HSE06 hybrid DFT predicts that MgCd2ZnTe4 (I-4) has a computed direct band gap of 2.14 eV and a computed fundamental gap including spin–orbit effects of 1.85 eV.

HSE06 hybrid DFT predicts that YGaN2 (Pmc2_1) has a ΔE_f of -1.0 eV per atom.

HSE06, on the structure from r2SCAN+U gives LaBi4Fe5O15 (P1) a high-frequency relative permittivity of 6.15.

Boltzmann equation in r2SCAN predicts that lithium aluminum disulfide (Pna2_1) has a relative coherence contribution to the lattice thermal conductivity at 300 K (BTE, r2SCAN) of 1.00 %, a ratio of maximum to minimum directional lattice thermal conductivity at 300 K from the Boltzmann transport equation with the r2SCAN functional of 1.18, a worst-direction phonon thermal conductivity k_ph at 300 K (Boltzmann transport, r2SCAN) of 15.63 W/mK, an average frequency-normalised phonon linewidth at 300 K (Boltzmann transport, r2SCAN) of 0.90 % and a lattice thermal conductivity (κ_xx + κ_yy + κ_zz)/3 at 300 K in r2SCAN of 16.89 W/mK.

r2SCAN, from the Fermi surface predicts that SrHf3N4 (P6_3/mmc) has a direction-averaged plasma frequency of 4.61 eV.

r2SCAN meta-GGA gives Zr2CdTl (Cmmm) a B_0 of 99 GPa.

r2SCAN+rVV10 predicts that hexagonal Bi2Ge2Te5 (P-3m1) has a highest Γ-point phonon frequency without LO–TO splitting of 159 1/cm.

r2SCAN, with independent particles gives C11b Zr2Pd a film extinction coefficient at 193 nm of 2.31, a thin-film refractive index (n) at λ = 193 nm of 1.23 and a layer thickness d (OD = 3, λ = 193 nm) of 48 nm.

r2SCAN meta-GGA gives Ag2ZnIn2S5 (Cm) a phonon thermal conductivity κ_ph in the direction where it is highest, from the Boltzmann equation with r2SCAN at 300 K of 1.85 W/mK.

r2SCAN+rVV10 gives the (110) surface of HgAu2SiTeSe3 (Cm) a surface energy per unit area of 0.3 J/m^2.

r2SCAN+rVV10 predicts that TlGaTe2 (I4/mcm) has a net spin moment of 0.0 μB per atom.

Boltzmann equation in r2SCAN predicts that Gd2S3-type scandia (Pnma) has a relative coherence contribution to the lattice thermal conductivity at 300 K (BTE, r2SCAN) of 21.00 %, a lattice thermal conductivity anisotropy κ_max/κ_min at 300 K (r2SCAN) of 2.71, a κ_lat along the lowest-conductivity axis (T = 300 K, r²SCAN) of 2.36 W/mK, a mean relative phonon linewidth at 300 K (r2SCAN) of 3.5 % and a direction-averaged lattice contribution to the thermal conductivity at 300 K from Boltzmann transport theory at the r2SCAN level of 4.14 W/mK. Experiment gives Sc2O3 (Ia-3) a thermal conductivity of 18 W/(m K) (295 K).

r2SCAN meta-GGA gives LaCoN3 (P4bm) a shear modulus G of 51 GPa and a Young's modulus E of 138 GPa.

r2SCAN meta-GGA gives the (001) surface of LuZnGaO4 (P2/m) an ionization potential of 6.7 eV.

TASK predicts that Sr3Ga2P4 (Pnnm) has a computed E_gap of 1.3 eV.

r2SCAN meta-GGA gives Cd5OS4 (I-4) an average volume per atom of 23 Å3/atom.

HSE06 hybrid DFT predicts that PaVO5 (C2/c) has an a-axis lattice thermal conductivity at 300 K (BTE, HSE06) of 3.15 W/mK, a HSE06-BTE κ_l ∥ b at 300 K of 1.12 W/mK, a κ_L,c (300 K, BTE, HSE06) of 3.15 W/mK, a phonon mean free path at 50% cumulative lattice thermal conductivity at 300 K (BTE, HSE06) of 14.3 nm, a κ_L,avg (300 K, isotopically pure, BTE, HSE06) of 2.53 W/mK and a fraction of the scattering of heat-carrying phonons arising from four-phonon (4ph) processes in an HSE06 Boltzmann transport calculation at 300 K of 30.6 %.

r2SCAN meta-GGA gives Ti3Os2Zn (P-3m1) a density of 11.03 g/cm³, an energy above the convex hull of competing phases of 18 meV atom⁻¹, a cohesive energy of the solid of 5.90 eV per atom and an electronic DOS g(E_F) of 0.41 per eV per atom.

r2SCAN, from the optical spectrum gives Sr2RuNbO6 (P2_1/c) (wavelength: 633, thickness: 10) a Drude plasma frequency of 2.12 eV.

Boltzmann transport at a constant relaxation time (r2SCAN's bands fitted to HSE06's, with spin-orbit coupling) predicts that HgAs2 (P6_3/mmc) (temperature: 600, bands: hse06, doping: 21) has a thermopower at 600 K for hole doping of 10²¹ cm⁻³ within the constant scattering time approximation of 40 uV/K, an inertial (conductivity) effective mass at 10²¹ holes/cm³ and 600 K of 0.44 m_0, a complexity factor N_v*K* for p-type doping of 10²¹ carriers/cm³ at 600 K of 1.8, a p-type PF_max (600 K, τ = 10 fs) of 27.9 μW/(cm K²), a doping-optimized p-type power factor along the most favorable axis at 600 K for a 10 fs scattering time of 71.9 μW/(cm K²) and a p-type PF_best/PF_worst at 600 K and the optimal doping for the best axis of 11.7.

r2SCAN+rVV10, from the Fermi surface gives Rb2HgAsBr6 (Fm-3m) a direction-averaged plasma frequency of 2.81 eV.

r2SCAN+rVV10 predicts that In2S5 (C2/m) has a density of 3.92 g/cm³, an energy above the convex hull of competing phases of 224 meV atom⁻¹ and a cohesive energy of the solid of 3.28 eV per atom.

r2SCAN+U gives Cu3V2O8 (P21/c) a ΔE_f of -1.6 eV per atom.

r2SCAN+U gives Ba2SrY2Cu2PtO10 (C2/m) a site magnetic moment (max.) of 0.64 Bohr magnetons, a saturation magnetization of 0.00 T and an energy advantage of parallel spin alignment over the best alternative arrangement of -3 meV per magnetic atom.